DFT results

monoclinic C12H6Se6 (C2/c) by r2SCAN+D3(BJ)-ATM+SOC -> volume 15.3 Å³/atom; vs expt.: volume 16.01 Å³/atom (295 K, diffraction)
Sc3SnO (Pm-3m) by SCAN -> volume 17.5 Å³/atom
monoclinic Fe1 Mn1 O3 (P2_1/m), at 8 GPa by MACE-MPA-0 (machine-learned potential) -> volume 10.4 Å³/atom
trigonal Mn5 Ni1 Rh4 (P3m1) by PET-OMat-S (machine-learned potential) -> volume 12.1 Å³/atom
MoNi7 (P-6m2), -1% biaxial strain in the (0001) plane by EAM (force field) -> volume 11.3 Å³/atom
Co9Cu5 (Amm2), +1.2% biaxial strain in the (001) plane by DFT-PBEsol -> volume 10.8 Å³/atom
wurtz-stannite AgCd2GaS4, -2.4% uniaxial strain along [001] by DFT-r2SCAN -> volume 23.3 Å³/atom; vs expt.: unstrained AgCd2GaS4 (Pmn21): volume 23.30 Å³/atom (293 K, diffraction)
Ti5Mo4Ir (P4/mmm) by DFT-HSE06 -> volume 15.3 Å³/atom
orthorhombic Cu5 Ir3 Rh1 (Imm2) by MACE-MPA-0 (machine-learned potential) -> volume 13.1 Å³/atom
monoclinic Hf1 N3 V2 (P2_1/m) by DFT-PBEsol -> volume 9.6 Å³/atom
triclinic Au1 Cl1 I2 K4 (P-1) by PET-OMAD-S (machine-learned potential) -> volume 38.4 Å³/atom
CdGeAs2 (Ama2) by MACE-MPA-0 (machine-learned potential) -> volume 27.0 Å³/atom